Simulation summary

Compound & Space group & Method & Lattice constant a [Å] & c [Å] & Theoretical density [g/cm^3] & Average nearest-neighbour interatomic distance [Å] & Shortest Ba–neighbor distance in the first coordination shell [Å] & Maximum distance from Ba to its first-shell neighbors [Å] & lab value \\
\hline
Ba$_{3}$B$_{2}$Ti$_{3}$O$_{12}$ & #189 & DFT-r2SCAN & 8.799 & 3.814 & 4.995 & 1.807 & 2.709 & 3.286 & a = 8.738, c = 3.942 Å (diffraction) \\